{"compound": "Hf4SbAsP2", "space_group": "P-6m2", "system": "(11-20) surface, 3.7 Å film", "method": "rev-vdW-DF2", "calculated band-gap energy [eV]": 0.0}
{"compound": "monoclinic Mg5P8", "space_group": "C2/m", "system": "sodium replacing magnesium (Na_Mg) (site 3 of 3), on 1 of 20 sublattice sites", "method": "mBEEF", "remark": "doubtful: it includes the strain energy of another functional's geometry", "substitutional energy [eV]": 1.3}
{"compound": "CsNiCl3-type RbCoCl3", "system": "(11-20) slab, thickness t = 13.8 Å", "method": "r²SCAN", "remark": "doubtful: the run may have ended in a false, metastable or unconverged electronic or spin state", "ionisation energy [eV]": 5.7}
{"compound": "Co3PtNi2", "space_group": "P3m1", "system": "(11-20) surface, 6.4 Å film", "method": "HSE06", "remark": "doubtful: the run may have ended in a false, metastable or unconverged electronic or spin state", "electron work function [eV]": 4.3}
{"compound": "rhombohedral HfTiN2", "space_group": "R3m", "system": "neutral boron at an interstitial site (B_i), supercell size: 28 atoms, reference: pure elements", "method": "PBEsol", "defect formation enthalpy ΔH_f [eV]": 1.5}
{"compound": "CaIrGa3", "space_group": "I4mm", "system": "(100) surface, 8.4 Å film", "method": "LDA", "electron work function [eV]": 3.8}
{"compound": "MgZr12Al3", "space_group": "P4/mmm", "system": "Sn substituting for Al (site 1 of 2), 1 in 6", "method": "r²SCAN", "mean density of states in a window of roughly ±0.4 eV centred on E_F [states/eV per atom]": 0.884}
{"compound": "hexagonal Y6PdIn2", "space_group": "P-62m", "system": "lutetium replacing yttrium (Lu_Y) (14-fold site), on 1 of 18 sublattice sites", "method": "rev-vdW-DF2", "remark": "doubtful: it includes the strain energy of another functional's geometry", "substitutional energy [eV]": 0.0}
{"compound": "cubic MoNi5", "space_group": "F-43m", "system": "tungsten replacing molybdenum (W_Mo), on 1 of 4 sublattice sites", "method": "r²SCAN", "substitutional energy [eV]": -0.1}
{"compound": "rhombohedral BaMnO3", "space_group": "R3m", "method": "r2SCAN+rVV10", "calculated largest energy gap near the Fermi level [eV]": 2.272, "calculated HOMO-LUMO gap [eV]": 2.272}
{"compound": "monoclinic CdAs4", "space_group": "P21/c", "system": "lead replacing arsenic (Pb_As) (4-fold site), on 1 of 24 sublattice sites", "method": "rMS-RPBEl", "remark": "doubtful: it includes the strain energy of another functional's geometry", "substitutional energy [eV]": 0.6}
{"compound": "tetragonal HfPd14Al", "space_group": "P4/mmm", "system": "neutral palladium vacancy (V_Pd) (site 2 of 5), supercell size: 32 atoms, reference: pure elements", "method": "PET-OMAD-S (machine-learned potential)", "defect formation enthalpy ΔH_f [eV]": 1.2}
{"compound": "tetragonal Zr2TiGeO8", "space_group": "I-4", "system": "antimony replacing germanium (Sb_Ge), on 1 of 4 sublattice sites", "method": "SCAN+rVV10", "total magnetic moment per cell [μ_B]": 1, "maximum local spin moment [μ_B]": 0.260}
{"compound": "orthorhombic GdLa3O", "space_group": "Cmmm", "method": "PBEsol", "mean density of states in a window of roughly ±0.4 eV centred on E_F [states/eV per atom]": 1.227, "maximum local spin moment [μ_B]": 7.381}
{"compound": "orthorhombic Ca2MgPd2", "space_group": "Immm", "method": "PBEsol", "atomic volume [Å3/atom]": 22}
{"compound": "LuTaO4", "space_group": "C2/m", "system": "(001) surface, 13.4 Å film", "method": "r²SCAN", "ionisation energy [eV]": 7.7}
{"compound": "monoclinic PdAu3In", "space_group": "C2/c", "system": "aluminum replacing indium (Al_In), on 1 of 6 sublattice sites", "method": "r²SCAN", "a [Å]": 4.091, "b-axis lattice constant [Å]": 21.44, "lattice parameter c [Å]": 3.949, "doped-site bond distance d_avg, averaged over the 12 nearest neighbours [Å]": 2.850, "volumetric strain based on volume per atom [%]": -1.091}
{"compound": "L10 CoPt", "observed": "ordered moment 1.7 μB (for Co, on a powder)", "method": "WC", "mean density of states in a window of roughly ±0.4 eV centred on E_F [states/eV per atom]": 1.188, "electron spin polarization in an energy window around E_F [%]": -57.61, "maximum local spin moment [μ_B]": 1.890}
{"compound": "Ga3AlSb4", "space_group": "P-4m2", "system": "Cd substituting for Ga (site 1 of 2), 1 in 12", "method": "HSE06", "calculated largest energy gap near the Fermi level [eV]": 0.785, "calculated HOMO-LUMO gap [eV]": 0.000}
{"compound": "B2 MoW", "space_group": "Pm-3m", "method": "SG4", "bulk modulus K [GPa]": 304}
{"compound": "hexagonal Y3PtIn5", "space_group": "P-62m", "system": "(10-10) slab, thickness t = 12.8 Å", "method": "PBEsol", "surface energy [J m-2]": 1.1}
{"compound": "tetragonal TaRuAu", "space_group": "I4mm", "method": "WC", "remark": "doubtful: it includes the strain energy of another functional's geometry", "formation enthalpy [eV per atom]": -0.2}
{"compound": "Pt5Au4", "space_group": "I4/mmm", "system": "(100) surface, 8.5 Å film", "method": "r²SCAN", "surface energy [J m-2]": 1.8}
{"compound": "Mn2AlB2 MAB phase", "space_group": "Cmmm", "method": "optB88-vdW", "magnetic moment per atom [μB per atom]": 0.1}